DFT results

Crystal, Symmetry, System, experiment, Theory, Result
Ti₂MnOs, Fm3̄m, at 3 GPa, -, SCAN, calculated VBM–CBM gap 0.00 eV
CuP₂BiSe₆, P3̄1c, +0.75% uniaxial strain along [11-20], "unstrained CuP2BiSe6 (P-31c): volume = 24.57 Å³/atom (293 K, diffraction)", MACE-MPA-0+D3(BJ) (machine-learned potential), atomic volume 24.4 Å^3/atom
2H-SnS₂, -, +1% uniaxial strain along [1-100], -, PBE+D3(BJ), mean lateral strain ε_lat -0.284 %
SiO2, P6222, +1.5% biaxial strain in the (10-10) plane, "unstrained SiO2 (quartz, P3121): band gap = 9.0 eV (approximate)", HSE06@PBE, calculated VBM–CBM gap 7.34 eV
Zr₃HfO₈, P4/mmm, at 4.5 GPa, -, r²SCAN, electron effective mass 0.89 m_0
Ba₂RuNbO₆, P4/mmm, +3% biaxial strain in the (110) plane, -, LDA, density of states N(E) averaged over approximately E_F ± 0.2 eV 0.383 states/eV per atom; spin polarization ratio near the Fermi energy -5.82 %; largest on-site spin moment 0.565 μB; elastic strain energy 23.59 meV/atom; mean biaxial stress (tension positive) 9.707 GPa
VSn₃S₈, P2/m, -0.75% uniaxial strain along [100], -, PBE+D3(BJ), magnetic moment per atom 0.06 Bohr magnetons per atom
Mg₃FeAlO₆, R3m, -, -, PBE+U, lattice parameter a 3.230 Å; unit-cell edge length c 40.70 Å